Calculated properties

r2SCAN0 run on AgBiP₂Se₆ (space group No. 148) finished: formation energy = -0.28 eV/atom
r2SCAN+D4 run on DyFeO3 (space group Pnma) finished: volume = 11.1 Å³/atom; vs experimental value: volume = 11.31 Å³/atom (293 K, diffraction)
rVV10 run on IrAs3 (space group Im-3) finished: volume = 20.5 Å³/atom; vs experimental value: volume = 18.97 Å³/atom (diffraction)
PBE run on fluorite cadmium(II) fluoride (space group No. 225) finished: isotropic shear modulus = 26.5 GPa, isotropic Young's modulus = 72.5 GPa, isotropic Poisson's ratio = 0.371, elastic constant C11 = 164 GPa, elastic constant C12 = 58.4 GPa, elastic constant C13 = 58.4 GPa; vs experimental value: shear modulus = 33 GPa, Poisson's ratio = 0.358 (fluorite, 295 K, Hill average of single-crystal constants, ultrasonic pulse), C11 = 184 GPa (cubic), C12 = 66.74 GPa
r2SCAN0 run on calcium hexaboride (space group No. 221) finished: elastic constant C33 = 471 GPa, elastic constant C44 = 48.5 GPa, elastic constant C66 = 48.5 GPa
r2SCAN run on YBCO-124 (Ba2YCu4O8) finished: spin moment of Cu = 0.47 μB
BEEF-vdW run on cobalt phosphorus trisulfide (space group No. 12) (remark: in its own antiferromagnetic order) finished: net magnetic moment = 0.00 μB/atom
r2SCAN, Reuss's bound at 300 K run on EuB6 (space group Pm-3m) finished: bulk modulus = 152 GPa; vs experimental value: bulk modulus = 157 GPa (single crystal, 298 K, X-ray compression)
vdW-DF3-opt2 run on rhombohedral titanium(III) fluoride finished: net magnetic moment = 0.25 μB/atom
r2SCAN0 run on NaSb (space group No. 14), on the r2SCAN+rVV10 structure finished: calculated least direct gap = 1.89 eV; vs experimental value: band gap = 0.82 eV
PBE run on tetragonal TlInSe2 (space group I4/mcm) finished: lattice constant a = 8.275 Å, lattice constant c = 6.967 Å; vs experimental value: a = 8.064, c = 6.833 Å (diffraction)
rVV10 run on vacancy-ordered double perovskite rubidium hexabromostannate (space group No. 225) finished: lattice constant a = 10.670 Å; vs experimental value: a = 10.678 Å (powder X-ray diffraction)
LDA run on LiAlSi₂O₆ (space group No. 15) finished: bulk modulus = 149 GPa; vs experimental value: bulk modulus = 144 GPa (spodumene HT-C2/c)
r2SCAN run on rubidium hexafluorozirconate (space group No. 164) (remark: the highest polar mode's) finished: TO phonon at Γ = 500 cm⁻¹
r2SCAN run on niobium pentafluoride (space group No. 12) finished: volume = 14.4 Å³/atom; vs experimental value: volume = 14.72 Å³/atom (diffraction)
HSE06 run on spinel zinc manganite finished: calculated least direct gap = 3.18 eV; vs experimental value: band gap = 1.7 eV (spinel, p-type)
r2SCAN0 run on LiGaO2 (space group Pna21) finished: static dielectric constant = 6.3; vs experimental value: static permittivity = 8.5 (for longitudinal-wave transducer element)
vdW-DF3-opt2 run on dinickel silicide (space group No. 62) finished: bulk modulus = 199 GPa; vs experimental value: bulk modulus = 147 GPa (Pbnm, third-order Birch-Murnaghan fit to 75 GPa, X-ray diffraction)
HSE06 run on CsBi₃Se₅ (space group No. 62) finished: formation energy = -0.62 eV/atom
r2SCAN run on CaC2 (space group I4/mmm) finished: formation energy = -0.14 eV/atom; vs experimental value: formation enthalpy = -59.8 kJ/mol (C11, 298 K)
revTPSS run on heptachromium tricarbide (space group No. 62) finished: formation energy = -0.15 eV/atom; vs experimental value: formation enthalpy = -149.2 kJ/mol, or -0.1546 eV/atom (298 K, adiabatic oxygen combustion calorimetry)
HSE06 run on alpha-beryllia finished: electronic permittivity = 2.93; vs experimental value: electronic permittivity = 2.95 (wurtzite)
revPBE+D3 run on topaz-OH (Al₂SiO₄(OH)₂) (space group No. 62) finished: formation energy = -2.35 eV/atom
revTPSS run on ZnCr2O4 (space group Fd-3m) (remark: without LO-TO splitting) finished: highest zone-center phonon frequency = 665 cm-1; vs experimental value: highest zone-centre phonon = 688 cm⁻¹ (cubic spinel, single crystal, 300 K, Raman scattering)